Calculated properties

tetragonal CaBeSi2Sb4 in I-4, no. 82 by r2SCAN => mean atomic volume 30 Å³/atom
hexagonal Zr5ZnPb3 in P63/mcm, no. 193 by r2SCAN => mean atomic volume 22 Å³/atom
V3AsTe3 in P63/m, no spin by r2SCAN+rVV10 => mean atomic volume 22 Å³/atom
orthorhombic CaGe in Cmcm, no. 63 by r2SCAN => mean atomic volume 25 Å³/atom
monoclinic Zn3Ga2Te6 in C2, no. 5 by r2SCAN => mean atomic volume 30 Å³/atom
rhombohedral PbAl2Sb2O7 in R32, no. 155 by r2SCAN => mean atomic volume 16 Å³/atom
cubic Ca6MoO8 in Fm-3m, no. 225 by r2SCAN+rVV10 => mean atomic volume 14 Å³/atom
L12 TiPt3 in Pm-3m, no. 221 by r2SCAN => mean atomic volume 15 Å³/atom; vs expt.: volume 14.80 Å³/atom (diffraction)
scheelite hafnium germanate by r2SCANh => mean atomic volume 10 Å³/atom; vs expt.: volume 10.34 Å³/atom (diffraction)
Sr3Ir2O7 in P2/c by r2SCAN => mean atomic volume 13 Å³/atom
orthorhombic MgFeCrO4 in Imma, no. 74 by HSE06 => mean atomic volume 11 Å³/atom
rhombohedral cesium metaborate in R-3c, no. 167 by r2SCAN => mean atomic volume 19 Å³/atom; vs expt.: volume 18.71 Å³/atom (diffraction)
hexagonal LaVGe3 in P63/mmc, no. 194 by r2SCAN => mean atomic volume 20 Å³/atom
rhombohedral Ge3Te4 in R-3m, no. 166 by optB86b-vdW => mean atomic volume 27 Å³/atom
rhombohedral Mn2AlCr3Se8 in R-3m, no. 166 by r2SCAN+rVV10 => mean atomic volume 21 Å³/atom
tetragonal PrFe4B4 in P42/n, no. 86, without spin polarization by r2SCAN => mean atomic volume 10 Å³/atom
monoclinic Na2ZnSn3 in Cm, no. 8 by r2SCAN => mean atomic volume 26 Å³/atom
LuMn2Si2 in I4/mmm by r2SCAN => mean atomic volume 15 Å³/atom
NaSb in P21/c by r2SCAN => mean atomic volume 30 Å³/atom; vs expt.: volume 29.80 Å³/atom (diffraction)
hexagonal ThAl3 in P63/mmc, no. 194 by r2SCAN => mean atomic volume 21 Å³/atom
Ga(SH)S in Pna21 by r2SCAN => mean atomic volume 20 Å³/atom
monoclinic La2B2C3 in C2/m, no. 12, without spin polarization by r2SCAN => mean atomic volume 16 Å³/atom
tetragonal Nb7V in I4/mmm, no. 139 by r2SCAN => mean atomic volume 18 Å³/atom
tetragonal Y4AsS3 in I4/mmm, no. 139 by r2SCAN => mean atomic volume 22 Å³/atom
chalcopyrite silver gallium diselenide by r2SCAN => mean atomic volume 25 Å³/atom; vs expt.: volume 24.26 Å³/atom (diffraction)
Ca2Au2Al in C2/c by r2SCAN => mean atomic volume 23 Å³/atom
tetragonal YMnB in P4/nmm, no. 129 by r2SCAN => mean atomic volume 17 Å³/atom
monoclinic Cd2Zn2TeSe3 in C2, no. 5 by r2SCAN+rVV10 => mean atomic volume 27 Å³/atom
cubic AgSn3Te4 in Pm-3m, no. 221 by r2SCAN+rVV10 => mean atomic volume 30 Å³/atom
tetragonal Hg3BeSe4 in I-42m, no. 121 by r2SCAN+rVV10 => mean atomic volume 25 Å³/atom
monoclinic manganese(II) arsenate in P21/c, no. 14 by r2SCAN+U => mean atomic volume 13 Å³/atom; vs expt.: volume 13.09 Å³/atom (296 K, diffraction)
monoclinic Mg2NbN3 in C2/c, no. 15 by r2SCAN => mean atomic volume 10 Å³/atom